DFT results

According to MN15, rhombohedral Mg$_4$HgSSe$_4$ (space group R3m) has a calculated smallest direct gap of 2.969 eV.

According to DD-r2SCANH+SOC, trigonal ScHfSbO$_6$ (space group P312) has a calculated smallest direct gap of 6.013 eV.

According to GW (G0W0@r2SCAN), monoclinic BaNb$_2$O$_6$ (space group C2/m) (-0.8% uniaxial deformation along [001]) has a calculated smallest direct gap of 5.617 eV. Experimentally, unstrained BaNb2O6 (C2221) has a band gap of 3.84 eV (powder, diffuse reflectance).

At the MS-PBEl level, monoclinic Au$_3$AlGa$_2$O$_6$ (space group C2/m) (at the lattice parameters of Ag$_3$AlGa$_2$O$_6$) (remark: doubtful: the gap is so narrow that the bands may be crossed or inverted) shows a calculated smallest direct gap of 0.401 eV.